PBE+D3 predicts that the (11-20) facet of ordered Mg<sub>0.25</sub>Zn<sub>0.75</sub>O (P3m1, No. 156) (4.9 Å film) has an ionization potential (IP) of 5.9 eV.
HSE06@PBE predicts that the (10-10) facet of wurtzite gallium arsenide (13.7 Å film) has an ionization potential (IP) of 5.2 eV. Experimentally, GaAs (F-43m) has an ionisation energy of 5.56 eV.
GGA-PBEsol predicts that the (11-20) surface of GeSiCSn (R3m) (3.8 Å film) has an ionization potential (IP) of 4.9 eV.
r²SCAN gives the (110) surface of LaH3 (Fm-3m) (5.8 Å film) an ionization potential (IP) of 2.7 eV.
HSE06@PBE predicts that the (11-20) facet of ordered In<sub>0.75</sub>Al<sub>0.25</sub>N (P3m1, No. 156) (5.1 Å film) has an ionization potential (IP) of 5.9 eV.
WC gives the (100) facet of beta-GaAlO<sub>3</sub> (C2/m, No. 12) (5.9 Å film) an ionization potential (IP) of 7.0 eV.
GGA-PBEsol gives the (010) facet of CdHg<sub>2</sub>Te<sub>3</sub> (Imm2, No. 44) (6.9 Å film) an ionization potential (IP) of 5.1 eV.
vdW-DF predicts that the (0001) facet of β-silicon nitride (P6<sub>3</sub>/m, No. 176) (4.4 Å film) has an ionization potential (IP) of 5.9 eV.
GGA-PBEsol gives the (11-20) facet of ordered ZnS<sub>0.5</sub>Se<sub>0.5</sub> (R3m, No. 160) (3.9 Å film) an ionization potential (IP) of 5.9 eV.
r²SCAN gives a sheet of W3Se5S (remark: doubtful) an ionization potential (IP) of 5.3 eV.
HSE06@PBE gives the (010) facet of ordered In<sub>0.5</sub>Al<sub>0.5</sub>P (Cm, No. 8) (6.0 Å film) an ionization potential (IP) of 6.0 eV.
HSE06@PBE predicts that the (11-20) facet of ordered Mg<sub>0.5</sub>Hg<sub>0.5</sub>S (R3m, No. 160) (4.1 Å film) has an ionization potential (IP) of 6.8 eV.
GGA-PBE predicts that the (11-20) surface of AuInSeTe (R3m) (6.8 Å film) has an ionization potential (IP) of 4.9 eV.
HSE06@PBE predicts that the (101) surface of tetragonal TlInTe2 (I4/mcm) (10.9 Å film) has an ionization potential (IP) of 5.2 eV.
SCAN gives the (110) surface of diamond cubic Si (Fd-3m) (17.4 Å film, hydrogen-capped) an ionization potential (IP) of 4.9 eV.
DFT-LDA gives the (110) facet of fluorite cadmium fluoride (Fm-3m, No. 225) (21.0 Å film) an ionization potential (IP) of 7.8 eV. Experimentally, CdF2 (Fm-3m) has an ionisation energy of 11.7 eV (photoemission threshold, UPS).
HSE06@PBE predicts that the (11-20) surface of AlGaN2 (P3m1) (4.8 Å film) has an ionization potential (IP) of 6.3 eV.
AM05 predicts that the (110) facet of chalcopyrite silver gallium selenide (4.3 Å film) has an ionization potential (IP) of 6.0 eV.
HSE06@PBE gives a free-standing 2D crystal of Sn4TeSSe2 an ionization potential (IP) of 4.0 eV.
GGA-PBEsol gives the (110) surface of rock-salt BaTe (Fm-3m) (7.4 Å film) an ionization potential (IP) of 3.6 eV. As measured, BaTe (cubic, Fm-3m) has an ionisation energy of 4.8 eV (298 K, photoelectric threshold).
GGA-PBE predicts that the (110) facet of orthorhombic tridymite (silica) (C222<sub>1</sub>, No. 20) (8.8 Å film) has an ionization potential (IP) of 7.2 eV. When SiO2 (amorphous) is measured, the ionisation energy is 9.4 eV.
GGA-PBE gives the (11-20) facet of GaAl<sub>2</sub>P<sub>3</sub> (P3m1, No. 156) (7.7 Å film) an ionization potential (IP) of 5.7 eV.
r²SCAN predicts that the (110) facet of ordered Sc<sub>0.8</sub>In<sub>0.2</sub>N (I4/mmm, No. 139) (4.5 Å film) has an ionization potential (IP) of 3.8 eV.
r²SCAN+D4 predicts that the (0001) facet of rhombohedral indium oxide (4.8 Å film) has an ionization potential (IP) of 5.6 eV. In experiments on In2O3 (Ia-3), the ionisation energy is 8.15 eV.
PBE+D3 gives the (100) facet of Mg<sub>3</sub>H<sub>2</sub>Cl<sub>4</sub> (I4/mmm, No. 139) (3.6 Å film) an ionization potential (IP) of 7.3 eV.
PBE0@PBE predicts that the (001) surface of LiBeAs (P4/nmm) (12.1 Å film) has an ionization potential (IP) of 3.8 eV.
r²SCAN predicts that the (110) facet of NaCl-type sodium hydride (10.2 Å film) has an ionization potential (IP) of 4.4 eV.
HSE06@PBE gives the (11-20) facet of SnGe<sub>2</sub>SeTe<sub>2</sub> (P3m1, No. 156) (4.2 Å film) an ionization potential (IP) of 4.7 eV.
GGA-PBEsol predicts that the (110) facet of bronze-phase titanium dioxide (7.1 Å film) has an ionization potential (IP) of 7.4 eV. Experimentally, TiO2 (P42/mnm) has an ionisation energy of 8 eV ((110) face).
r²SCAN+D4 gives the (10-10) facet of In<sub>6</sub>AsP<sub>2</sub>Sb<sub>3</sub> (P31m, No. 157) (6.7 Å film) an ionization potential (IP) of 5.2 eV.
PBE+D3(BJ) gives an ultrathin sheet of ordered Sb<sub>2</sub>Se<sub>1.5</sub>Te<sub>1.5</sub> (Pm, No. 6) (2 layers) (remark: doubtful) an ionization potential (IP) of 5.2 eV.
revPBE gives the (001) facet of ordered Hf<sub>0.5</sub>Zr<sub>0.5</sub>O<sub>2</sub> (P2<sub>1</sub>/m, No. 11) (7.1 Å film) (remark: doubtful: the cells may differ in a second way, such as a distortion that only some of them made, so their differences needn't come from the stated change) an ionization potential (IP) of 5.8 eV.